DFT results

We ran r2SCAN+rVV10 on AgCu2SbS4 in I-42m and found that its volume per atom is 20.5 Å3/atom.

We ran HSE06+D3 on ordered AgIn0.5Al0.5Te2 in I-42m and found that its volume per atom is 30.7 Å3/atom.

We ran r2SCAN+rVV10 on CsCu3S4 in I-42m and found that its volume per atom is 21.3 Å3/atom.

When Cs2CoTe3O12 in R-3m is calculated with r2SCAN+U, the volume per atom is 14.1 Å3/atom.

When La4O4SeTe in P4/mmm is calculated with r²SCAN, the volume per atom is 21.6 Å3/atom.

When 3R β-diindium triselenide is calculated with r2SCAN+rVV10, the volume per atom is 25.4 Å3/atom. In experiments on it, the volume is 27.85 Å³/atom (diffraction).

We ran r²SCAN on BiN3Th3 in C2/m and found that its volume per atom is 22.0 Å3/atom.

When MgO4Tl2 in Fd-3m is calculated with r²SCAN, the volume per atom is 14.0 Å3/atom.